At the RPBE level, YbTe (Fm-3m) (remark: the same as without the splitting, since it is a metal in RPBE) shows a highest zone-center phonon frequency with LO-TO splitting of 99.8 cm^-1. Experimentally, YbTe (Fm-3m) has a zone-centre LO phonon of 145 cm⁻¹ (IR). According to optB88-vdW, CuLaOSe (P4/nmm, no. 129) has a unit-cell parameter a of 4.076 angstrom and a unit-cell edge length c of 8.801 angstrom. Experiment gives CuLaOSe (P4/nmm) a = 4.067, c = 8.797 Å (diffraction). According to revPBE, PtCe (Cmcm, no. 63) has an E<sub>form</sub> of -1.1 eV/atom. Experimentally, it has a formation enthalpy of -207.6 kJ/mol (298 K, high temperature calorimetry). According to hybrid DFT (HSE06), BaV2O5(SeO3) (Pnma) has a unit-cell parameter a of 14.195 angstrom, a b-axis lattice constant of 5.347 angstrom and a unit-cell edge length c of 9.151 angstrom. Experimentally, BaV2O5(SeO3) (Pnma) has a = 13.929, b = 5.379, c = 8.985 Å (296 K, diffraction, on the paper's own axes). At the LAK level, Heusler MnCo<sub>2</sub>Ge shows an E<sub>form</sub> of -0.1 eV/atom. As measured, MnCo2Ge (Fm-3m) has a formation enthalpy of -126.4 kJ/mol (powder, 298 K, high-temperature direct synthesis calorimetry). According to PBE0, Fe2SiO4 (Pnma) has a spin magnetic moment of Fe of 3.49 μB. Experimentally, it has an ordered moment of 4.41 μB (single crystal, for Fe, single-crystal neutron diffraction). According to DFT-PBE, Pb2Nb2O3(SeO3)4 (C2/c) has a V/N of 17 A^3/atom. Experiment gives Pb2Nb2O3(SeO3)4 (C2/c) a volume of 15.45 Å³/atom (293 K, diffraction). At the PBE+D3 level, Sn<sub>3</sub>CdCs<sub>2</sub>Se<sub>8</sub> (P2<sub>1</sub>2<sub>1</sub>2<sub>1</sub>, no. 19) shows a unit-cell parameter a of 7.956 angstrom, a b-axis lattice constant of 12.600 angstrom and a unit-cell edge length c of 18.529 angstrom. Experiment gives it a = 7.934, b = 12.734, c = 18.539 Å (293 K, diffraction, on the paper's own axes). According to r2SCAN+D3, Dy<sub>2</sub>S<sub>3</sub> (Pnma, no. 62) has an E<sub>form</sub> of -2.4 eV/atom. At the r2SCANh level, monoclinic WO<sub>2</sub> (P2<sub>1</sub>/c, no. 14) shows a spin magnetic moment of W of 0.00 μB. According to r2SCAN+rVV10, Ga<sub>2</sub>SrS<sub>4</sub> (Fddd, no. 70) has a unit-cell parameter a of 12.203 angstrom, a b-axis lattice constant of 20.492 angstrom and a unit-cell edge length c of 20.821 angstrom. Experimentally, it has a = 12.222, b = 20.501, c = 20.843 Å (orthorhombic layered, single crystal, 293 K, Fddd setting, single-crystal XRD, on the paper's own axes). According to vdW-DF2, spinel MnCr2S4 (Fd-3m) has a calculated bandgap energy of 0.6 eV. According to r2SCAN+D4, 3C-SiC has an E<sub>form</sub> of -0.3 eV/atom. When it is measured, the formation enthalpy is -62.7 kJ/mol, or -0.325 eV/atom (3C, 298 K). At the MS2 level, Ga<sub>3</sub>Nd<sub>3</sub>Ge<sub>2</sub>O<sub>10</sub>S<sub>3</sub> (P-62c, no. 190) (remark: 4f levels left out) shows a calculated bandgap energy of 3.5 eV. At the r2SCAN+D4 level, wolframite-type MnMoO4 (P2/c) shows a spin magnetic moment of Mn of 3.94 μB. At the HSE06+D3 level, PtHg (P4/mmm) shows a Debye temp. of 218 K. As measured, PtHg (tetragonal, P4/mmm) has a Debye temperature of 206 K (from recoil-free fraction, in two-phase PtHg/Hg2Pt sample, 199Hg Mössbauer spectroscopy).